Simulation summary

At the HSE level, the (10-10) surface plane of InCuSc (P-62m, #189) (6.3 Å film) shows a computed band gap of 0.00 eV. According to GGA-PBEsol, neutral interstitial Cs (Csᵢ) in TaCs₂OCl₅ (I4mm, #107) (36-atom cell, from the pure elements) has a formation energy of -0.92 eV. At the SCAN+rVV10 level, Ni₅Ba₆O₁₅ (R32, #155) shows a largest spin moment on one atom of 1.647 μB. According to MS-B86bl, the (100) surface plane of Ga₂Pt₂Ca (I4/mmm, #139) (8.2 Å film) has a density of states within about 0.2 eV of the Fermi level of 0.412 states/eV per atom. At the WC level, the (110) surface plane of Bi₂SnHg (Fm-3m, #225) (8.1 Å film) (remark: doubtful) shows a density of states within about 0.2 eV of the Fermi level of 0.586 states/eV per atom. At the AM05 level, the (110) surface of BaZn2 (Imma) (8.4 Å film) shows a work function of 1.29 eV. According to r²SCAN, TlF₃ (Pnma, #62) has a volume of 12.5 Å³ per atom. In the lab, it shows a volume of 12.40 Å³/atom (diffraction). At the HISS level, the (010) surface of RbSnCl3 (Amm2) (15.2 Å film) (remark: doubtful: the cells may differ in a second way, such as a distortion that only some of them made, so their differences needn't come from the stated change) shows an electron affinity of 2.64 eV. According to GGA-PBEsol, the (001) surface plane of CrB-type NiB (7.4 Å film) has a work function of 5.26 eV. At the GAM level, the (110) surface plane of In₃CuAgAu (C2/m, #12) (14.1 Å film) shows a density of states within about 0.2 eV of the Fermi level of 0.354 states/eV per atom. At the HSE level, Nb incorporated on the Ti sublattice (Nb_Ti) in AlWTi₂ (Fm-3m, #225) (1 in 16) shows a substitution energy of 0.01 eV. According to HSE, a film, in (100) orientation, of In₃Pd₂ (about 11 Å thick, with Mg for the outermost In) has a computed band gap of 0.00 eV. At the vdW-DF3-opt1 level, In incorporated on the Al sublattice (In_Al) in NiAs-type AlP (P6₃/mmc, #194) (1 in 18) shows a density of states within about 0.4 eV of the Fermi level of 0.200 states/eV per atom. At the GGA-PBEsol level, MoHfN₂ (P-6m2, #187) shows a density of states within about 0.4 eV of the Fermi level of 0.438 states/eV per atom. According to BEEF-vdW, the (110) surface plane of half-Heusler RhTiSb (4.3 Å film) has an electron affinity of 4.23 eV. At the SevenNet-0 (machine-learned potential) level, NiRuY₂ (P4/mmm, #123) (remark: without LO-TO splitting) shows a highest zone-center phonon of 212 cm⁻¹. At the r²SCAN level, the (110) surface plane of VO₂ (Cmcm, #63) (9.3 Å film) shows a surface energy of 1.15 J/m². At the HISS+SOC level, the (001) surface plane of GaBi₃O₆ (P2₁/c, #14) (4.1 Å film) (remark: doubtful: it includes the strain energy of another functional's geometry) shows a surface energy of 0.62 J/m². At the GGA-PBEsol level, the (100) surface plane of PdY₃ (Pnma, #62) (10.4 Å film) shows a surface energy of 1.22 J/m². At the MS0 level, the (100) surface plane of Ag₃Au₂Mg₂ (C2/m, #12) (4.4 Å film) shows a work function of 3.73 eV. According to r2SCAN+SOC, Ga incorporated on the Hg sublattice (Ga_Hg) (next to 4 Te) in Zn₅Hg₂Se₂Te₅ (P1, #1) (1 in 4) (remark: doubtful: it includes the strain energy of another functional's geometry) has a substitution energy of 0.48 eV. According to r2SCAN+SOC, the (100) surface of Zr5NbC5 (C2/m) (14.7 Å film) (remark: doubtful: it includes the strain energy of another functional's geometry) has a surface energy of 3.62 J/m². At the r2SCAN-L level, Nb5Bi (Cmmm) shows a density of states within about 0.2 eV of the Fermi level of 0.834 states/eV per atom. At the HSE level, neutral interstitial Ge (Geᵢ) in SnGe₃C₂ (P3m1, #156) (24-atom cell, from the pure elements) (remark: doubtful: it includes the strain energy of another functional's geometry) shows a formation energy of 3.60 eV.